Simulation summary

Compound, Space group, Method, Calculated band gap [eV], expt.
Rb3Ta2AsS11, Cc, MS2, 2.26, "optical gap = 2.21 eV (powder, electronic absorption spectroscopy)"
monoclinic silver(I) telluride, -, r2SCAN+rVV10, 0.00, band gap = 0.06 eV